Calculations on sulvanite copper niobium sulfide [P-43m] with DFT (r2SCAN) yield a unit-cell edge length a of 5.488 Å. In the lab, it shows a = 5.501 Å (powder XRD).
With DFT (PBE), we obtain for monoclinic NaCeP2Se6 [P2_1/c] a unit-cell edge length a of 12.488 Å, a lattice parameter b of 7.819 Å, a unit-cell parameter c of 11.812 Å and a β of 112.58 degrees.